Benchmark for C10H14 (P21/c)

Volume: calculated: r2SCAN+rVV10 8.35 Å³/atom | lab: 9.38 Å³/atom (220 K, diffraction); 9.45 Å³/atom (178 K, diffraction)